formula  symmetry  theory  volume [Å³/atom]  experiment
GeSi2C2Sn  P3m1  r2SCAN+D3(BJ)-ATM  15.4  -
NiTeSe  P3m1  PET-OMat-S (machine-learned potential)  20.4  -
Cu2TlSe2  I4/mmm  r²SCAN  21.3  -
AlGa₃InSb₅  Pm, no. 6  PBEsol  30.0  -
manganese monoantimonide  P6₃/mmc, no. 194  PBEsol  18.8  volume 21.57 Å³/atom (diffraction)
ordered ZnSe₀.₂₅S₀.₇₅  P4̄3m, no. 215  PBE  21.0  -
BiGeSbTe₄  P2₁/m, no. 11  rev-vdW-DF2  31.8  -
CuAu-ordered In₀.₅Ga₀.₅P  -  PET-MAD-S 1.6 (machine-learned potential)  22.9  -
La₂O₆W  R3̄, no. 148  PBE  20.6  La2O6W (Pmn21): volume 15.04 Å³/atom (298 K, diffraction)
ordered Sc₀.₅Al₀.₅N  P4/mmm, no. 123  PBEsol  9.9  -
ordered TiGe₀.₅Si₁.₅  C2, no. 5  PBEsol  14.2  -
Pt₂S₇SeSn₂  Cm, no. 8  PET-OMat-S+D3(BJ) (machine-learned potential)  20.9  -